First-principles data

r2SCAN meta-GGA run on ordered Mg0.75Zn0.25S in P-43m finished: formation energy = -1.47 eV/atom
GGA-PBEsol run on Fe-Co-Ga compound Fe2Co3Ga in P-3m1 finished: bulk modulus = 214 GPa
r2SCAN meta-GGA run on TmPt7Sb2 in I4/mmm finished: formation energy = -0.68 eV/atom
Boltzmann equation in r2SCAN+rVV10 run on ordered Hg0.25Zn0.75Te in I-42m, temperature: 300 finished: mean lattice thermal conductivity at 300 K by the Boltzmann equation in r2SCAN = 2.83 W/(m K), lattice thermal conductivity in its worst direction at 300 K by the Boltzmann equation in r2SCAN = 2.54 W/(m K), ratio of the best direction's lattice thermal conductivity to the worst's at 300 K by the Boltzmann equation in r2SCAN = 1.17, mean width of the phonons, as a share of their frequency, at 300 K by the Boltzmann equation in r2SCAN = 1.77 %, share of the lattice thermal conductivity that is tunnelling between modes at 300 K by the Boltzmann equation in r2SCAN = 2.99 %
r2SCAN meta-GGA run on yttrium sulfide YS2 in C2/m finished: net magnetic moment = 0.00 μB/atom
r2SCAN meta-GGA run on Gd(CN2)Cl in P2_1/m finished: largest atomic moment = 6.91 μB, magnetisation = 0.00 T, lead of parallel spins over the best other order = -1 meV per magnetic atom
r2SCAN meta-GGA run on Ru-Zn compound RuZn3 in I4/mmm finished: formation energy = -0.17 eV/atom
r2SCAN+rVV10 run on palladium tin selenide Pd5SnSe2 in I4/mmm finished: shear modulus = 36 GPa, Young's modulus = 90 GPa
r2SCAN+rVV10 run on Zr4Al2S in C2/m finished: volume = 19.9 Å³/atom
Slack's formula on r2SCAN's elastic constants run on Zn2TeO5 in C2/c finished: lattice thermal conductivity at 300 K by Slack's formula = 1.8 W/(m K)
r2SCAN meta-GGA run on Y-Zr-Ru compound YZr2Ru3 in P4/mmm finished: theoretical band gap = 0.00 eV
r2SCAN meta-GGA run on Ba2Mg(BO3)2 in R-3m finished: density = 5.05 g/cm³, energy above competing phases = -31 meV/atom, cohesive energy = 6.19 eV/atom
GGA-PBEsol run on La-Pd-Au compound La8PdAu4 in R-3m finished: shear modulus = 8 GPa, Young's modulus = 23 GPa
r2SCAN meta-GGA run on lithium titanium phosphide Li11TiP5 in Cm finished: electronic permittivity = 7.66, lowest optical vibration at Γ = 54 cm⁻¹, highest vibration at Γ, with the longitudinal shift = 518 cm⁻¹, mean frequency of the polar vibrations = 75 cm⁻¹
HSE06 hybrid DFT run on VOF in Pmn2_1 (remark: without scattering by spins) finished: lattice thermal conductivity along a at 300 K by the Boltzmann equation in HSE06 = 14.55 W/(m K), lattice thermal conductivity along b at 300 K by the Boltzmann equation in HSE06 = 9.92 W/(m K), lattice thermal conductivity along c at 300 K by the Boltzmann equation in HSE06 = 8.96 W/(m K), mean lattice thermal conductivity with one isotope of each element at 300 K by the Boltzmann equation in HSE06 = 11.16 W/(m K), lattice thermal conductivity in its best direction at 300 K by the Boltzmann equation in HSE06 = 14.55 W/(m K)
r2SCAN meta-GGA run on titanium arsenide TiAs in P6_3/mmc finished: density = 5.90 g/cm³, energy above competing phases = -156 meV/atom, cohesive energy = 4.83 eV/atom, states at Fermi level = 0.47 per eV per atom
Boltzmann equation in the hybrid HSE06 run on CaZr(AsO4)2 in I-4m2 finished: share of the lattice thermal conductivity that is tunnelling between modes at 300 K by the Boltzmann equation in HSE06 = 4.38 %, ratio of the best direction's lattice thermal conductivity to the worst's at 300 K by the Boltzmann equation in HSE06 = 1.49, lattice thermal conductivity in its worst direction at 300 K by the Boltzmann equation in HSE06 = 7.24 W/(m K), mean width of the phonons, as a share of their frequency, in HSE06 at 300 K = 1.6 %, mean lattice thermal conductivity at 300 K by the Boltzmann equation in HSE06 = 8.42 W/(m K)
r2SCAN with independent particles and HSE06's gap run on LuTaO4 in P2/c finished: Abbe number = 43.0, spread of the onset of absorption between polarisations = 0.11 eV, electronic permittivity by independent particles = 4.14, limiting solar efficiency of a film 500 nm thick = 0.0 %, absorption coefficient at 589 nm = 0.00 per μm; vs expt.: electronic permittivity 4.18 (M'-type fergusonite, P2/a, ceramic, 300 K, infrared reflectivity fit)
r2SCAN meta-GGA run on CaCuIn2 in Cmcm finished: ratio of the second-greatest to the greatest of the three principal plasma energies = 0.86, share of sunlight that a flat surface absorbs = 39 %, transmittance of daylight through a film 10 nm thick = 18.9 %, plasmonic quality −ε1/ε2 at 555 nm = 0.17, reflectance at 555 nm = 61 %, contrast of the reflectance between polarisations at 555 nm = 8 points
r2SCAN+rVV10 run on Gd2Os in Pnma finished: formation energy = -0.12 eV/atom
r2SCAN+rVV10 run on lanthanum gallium telluride La3GaTe6 in Cmc2_1 finished: bulk modulus = 40 GPa
r2SCAN meta-GGA run on Co-Cr-Al compound Co2CrAl in Fm-3m finished: net magnetic moment = 0.75 μB/atom; vs expt.: saturation moment per atom 0.325 μB (approximate value, sample possibly site-disordered)
r2SCAN meta-GGA run on La-Mg-Al compound La2MgAl3 in R-3m finished: shear modulus = 42 GPa, Young's modulus = 103 GPa
r2SCAN+rVV10 run on CaPtP in P63/mmc finished: density = 7.48 g/cm³, energy above competing phases = 31 meV/atom, cohesive energy = 5.20 eV/atom, states at Fermi level = 0.46 per eV per atom